Calculated properties

Q: What does r²SCAN give for AsGaInSb (space group No. 156) (+1.5% equibiaxial strain in (112̄0))?
A: The lattice constant a is 4.366 Å, the lattice constant c is 21.58 Å, the density is 5.396 g/cm³, the mean distance to the nearest neighbour is 2.619 Å, the shortest distance from As to its first shell of neighbours is 2.480 Å and the longest distance from As to its first shell of neighbours is 2.676 Å.

Q: What does r²SCAN give for full-Heusler AlCo₂Mn?
A: The lattice constant a is 5.661 Å, the density is 7.313 g/cm³, the mean distance to the nearest neighbour is 2.451 Å, the shortest distance from Al to its first shell of neighbours is 2.451 Å and the longest distance from Al to its first shell of neighbours is 2.451 Å.
In experiments on it, a = 5.756 Å (bulk).

Q: What does r²SCAN give for Al₂Hf₃Nb (space group No. 12)?
A: The lattice constant a is 8.305 Å, the lattice constant b is 4.794 Å, the lattice constant c is 5.745 Å, the density is 9.908 g/cm³, the mean distance to the nearest neighbour is 2.814 Å and the mean distance from Nb to its 14 nearest neighbours is 3.072 Å.

Q: What does r²SCAN give for Ga₂SSeTe₂Zn (space group No. 1) (-1% equibiaxial strain in (100))?
A: The lattice constant a is 5.725 Å, the lattice constant b is 5.738 Å, the lattice constant c is 6.795 Å, the density is 5.145 g/cm³, the mean distance to the nearest neighbour is 2.420 Å and the shortest distance from S to its first shell of neighbours is 2.307 Å.

Task: estimate the r²SCAN result for β-BeO (+1% equibiaxial strain in (110)).
Answer: lattice constant a 4.623 Å, lattice constant c 2.712 Å, density 2.865 g/cm³, mean distance to the nearest neighbour 1.625 Å, shortest distance from O to its first shell of neighbours 1.621 Å and longest distance from O to its first shell of neighbours 1.681 Å
Experiment gives unstrained BeO (beta, tetragonal, P42/mnm) a density of 2.69 g/cm³. Experiment gives unstrained BeO (β, P42/mnm) a = 4.75, c = 2.74 Å.

Q: What does r²SCAN give for IrNi₂Ta₃ (space group No. 123)?
A: The lattice constant a is 2.812 Å, the lattice constant c is 11.16 Å, the density is 16.05 g/cm³, the mean distance to the nearest neighbour is 2.706 Å and the mean distance from Ta to its 12 nearest neighbours is 2.752 Å.

Q: What does r²SCAN give for chalcopyrite BCuS₂?
A: The lattice constant a is 4.988 Å, the lattice constant c is 9.034 Å, the density is 4.092 g/cm³, the mean distance to the nearest neighbour is 2.026 Å and the mean distance from B to its 4 nearest neighbours is 1.948 Å.
In the lab, it shows a = 5.044, c = 8.947 Å (powder X-ray diffraction).

Task: estimate the r²SCAN result for AuIrV₆ (space group No. 200).
Answer: lattice constant a 4.794 Å, density 10.47 g/cm³ and mean distance to the nearest neighbour 2.422 Å

Q: What does r²SCAN give for Al₃NiW₂ (space group No. 166) (-3% axial strain in the [0001] direction)?
A: The lattice constant a is 5.026 Å, the lattice constant c is 11.01 Å, the density is 10.49 g/cm³, the mean distance to the nearest neighbour is 2.451 Å, the shortest distance from Ni to its first shell of neighbours is 2.340 Å and the longest distance from Ni to its first shell of neighbours is 2.340 Å.

Q: What does HSE give for C₂CdNiO₆ (space group No. 148) (+2% equibiaxial strain in (0001))?
A: The lattice constant a is 4.855 Å, the lattice constant c is 15.33 Å, the density is 4.633 g/cm³, the mean distance to the nearest neighbour is 1.470 Å, the shortest distance from C to its first shell of neighbours is 1.282 Å and the longest distance from C to its first shell of neighbours is 1.282 Å.

Q: What does GGA-PBEsol give for AuNi (space group No. 129)?
A: The lattice constant a is 2.836 Å, the density is 15.46 g/cm³ and the mean distance to the nearest neighbour is 2.508 Å.

Task: estimate the HSE result for CrF₅Rb₂ (space group No. 123) (+4.5% equibiaxial strain in (001)).
Answer: lattice constant a 6.608 Å, lattice constant c 3.855 Å, density 3.136 g/cm³, mean distance to the nearest neighbour 2.195 Å, shortest distance from F to its first shell of neighbours 1.903 Å and longest distance from F to its first shell of neighbours 1.928 Å

Q: What does r²SCAN give for Cu3AlS4 (space group I-42m) (+1.5% uniaxial strain along [001])?
A: The lattice constant a is 5.175 Å, the lattice constant c is 10.72 Å, the density is 4.002 g/cm³, the mean distance to the nearest neighbour is 2.266 Å, the shortest distance from Al to its first shell of neighbours is 2.268 Å and the longest distance from Al to its first shell of neighbours is 2.268 Å.

Q: What does r²SCAN give for MgZnO2 (space group R-3m)?
A: The lattice constant a is 2.996 Å, the lattice constant c is 29.35 Å, the density is 5.312 g/cm³, the mean distance to the nearest neighbour is 2.110 Å, the shortest distance from Mg to its first shell of neighbours is 2.094 Å and the longest distance from Mg to its first shell of neighbours is 2.110 Å.

Task: estimate the HSE06+D3 result for 3R-S₂W (-2.4% axial strain in the [11̄00] direction).
Answer: lattice constant a 3.093 Å, lattice constant c 19.01 Å, density 7.732 g/cm³, mean distance to the nearest neighbour 2.372 Å, shortest distance from S to its first shell of neighbours 2.372 Å and longest distance from S to its first shell of neighbours 2.392 Å
In the lab, unstrained S2W (3R, R3m) shows a density of 7.73 g/cm³. In the lab, unstrained S2W (rhombohedral, R3m) shows a = 3.162, c = 18.5 Å.

Task: estimate the r2SCAN+D3(BJ) result for HfZr2S2Se4 (space group P3m1) (+0.75% biaxial strain in the (0001) plane).
Answer: lattice constant a 3.763 Å, lattice constant c 18.17 Å, density 5.522 g/cm³, mean distance to the nearest neighbour 2.632 Å, shortest distance from Hf to its first shell of neighbours 2.557 Å and longest distance from Hf to its first shell of neighbours 2.684 Å

Q: What does r²SCAN give for Cu₂GaZr (space group No. 225)?
A: The lattice constant a is 6.180 Å, the density is 8.105 g/cm³ and the mean distance to the nearest neighbour is 2.676 Å.

Q: What does r²SCAN give for OS₃Zn₄ (space group No. 215)?
A: The lattice constant a is 5.178 Å, the density is 4.470 g/cm³, the mean distance to the nearest neighbour is 2.145 Å and the mean distance from S to its 4 nearest neighbours is 2.317 Å.

Task: estimate the r²SCAN result for CoCr₂ (space group No. 227) (-1% equibiaxial strain in (111)).
Answer: lattice constant a 6.433 Å, density 8.131 g/cm³, mean distance to the nearest neighbour 2.395 Å, shortest distance from Cr to its first shell of neighbours 2.260 Å, longest distance from Cr to its first shell of neighbours 2.289 Å and strain normal to the (111) plane 0.858 %

Q: What does r²SCAN give for TiIr3O8 (space group R-3)?
A: The lattice constant a is 6.905 Å, the lattice constant c is 8.423 Å, the density is 10.78 g/cm³ and the mean distance to the nearest neighbour is 1.991 Å.

Q: What does GGA-PBEsol give for β-CN₂Sr (under 4 GPa)?
A: The lattice constant a is 3.841 Å, the lattice constant c is 14.99 Å, the density is 3.319 g/cm³, the mean distance to the nearest neighbour is 1.563 Å, the shortest distance from N to its first shell of neighbours is 1.233 Å and the longest distance from N to its first shell of neighbours is 1.233 Å.
In the lab, CN2Sr (R-3m) at ambient pressure shows a = 3.973, c = 15.028 Å (293 K, diffraction).

Task: estimate the r²SCAN result for orthorhombic O₃SrZr (space group No. 62).
Answer: lattice constant a 5.839 Å, lattice constant b 8.209 Å, lattice constant c 5.794 Å, density 5.425 g/cm³, mean distance to the nearest neighbour 2.184 Å and mean distance from Zr to its 6 nearest neighbours 2.101 Å
Measurements on it find a = 5.817, b = 8.205, c = 5.796 Å (quoted experiment, on the paper's own axes) and a density of 5.48 g/cm³.

Task: estimate the r²SCAN result for LaSbTeY (space group No. 160).
Answer: lattice constant a 4.491 Å, lattice constant c 22.10 Å, density 6.157 g/cm³ and mean distance to the nearest neighbour 3.128 Å

Task: estimate the r²SCAN result for MgIn3 (space group Pm-3m).
Answer: lattice constant a 4.593 Å, density 6.319 g/cm³ and mean distance to the nearest neighbour 3.248 Å
Measurements on it find a = 4.6 Å (L1_2 (AuCu3 type)).

Q: What does r2SCAN+D3(BJ) give for IrSe₄Sn (space group No. 12) (+1.6% equibiaxial strain in (100))?
A: The lattice constant a is 11.42 Å, the lattice constant b is 3.773 Å, the lattice constant c is 6.753 Å, the density is 7.348 g/cm³, the mean distance to the nearest neighbour is 2.531 Å and the shortest distance from Sn to its first shell of neighbours is 2.728 Å.

Q: What does r²SCAN give for ordered Mg₀.₇₅Zn₀.₂₅Se (space group No. 166) (under 2.5 GPa)?
A: The lattice constant a is 3.798 Å, the lattice constant c is 37.19 Å, the density is 4.870 g/cm³, the mean distance to the nearest neighbour is 2.676 Å, the shortest distance from Se to its first shell of neighbours is 2.650 Å and the longest distance from Se to its first shell of neighbours is 2.705 Å.

Task: estimate the r²SCAN result for GaIn₂P₃ (space group No. 119) (under 8 GPa).
Answer: lattice constant a 3.937 Å, lattice constant c 16.86 Å, density 4.983 g/cm³, mean distance to the nearest neighbour 2.396 Å, shortest distance from P to its first shell of neighbours 2.329 Å and longest distance from P to its first shell of neighbours 2.470 Å

Task: estimate the HSE result for O₂Sr (space group No. 71).
Answer: lattice constant a 4.208 Å, lattice constant b 4.450 Å, lattice constant c 4.907 Å, density 4.322 g/cm³, mean distance to the nearest neighbour 1.841 Å and shortest distance from O to its first shell of neighbours 1.480 Å
In experiments on O2Sr (tetragonal, I4/mmm), the density is 4.71 g/cm³ (X-ray density).

Q: What does r²SCAN give for 6H-SiC (space group P63mc)?
A: The lattice constant a is 3.078 Å, the lattice constant c is 15.11 Å, the density is 3.222 g/cm³, the mean distance to the nearest neighbour is 1.885 Å, the shortest distance from Si to its first shell of neighbours is 1.884 Å and the longest distance from Si to its first shell of neighbours is 1.894 Å.
When it is measured, a = 3.07 Å (6H, 300 K) and the density is 3.2 g/cm³ (α (6H)).

Q: What does r²SCAN give for Ge₄HfV₄Zr₃ (space group No. 107)?
A: The lattice constant a is 5.242 Å, the lattice constant c is 14.62 Å, the density is 7.827 g/cm³ and the mean distance to the nearest neighbour is 2.641 Å.

Task: estimate the HSE result for Al₂AsIn₂P₃ (space group No. 160) (+3% equibiaxial strain in (0001)).
Answer: lattice constant a 4.174 Å, lattice constant c 39.27 Å, density 3.797 g/cm³, mean distance to the nearest neighbour 2.460 Å, shortest distance from In to its first shell of neighbours 2.556 Å and longest distance from In to its first shell of neighbours 2.629 Å

Task: estimate the GGA-PBEsol result for BiCsF₆K (space group No. 156).
Answer: lattice constant a 6.348 Å, lattice constant c 4.786 Å, density 4.920 g/cm³ and mean distance to the nearest neighbour 2.312 Å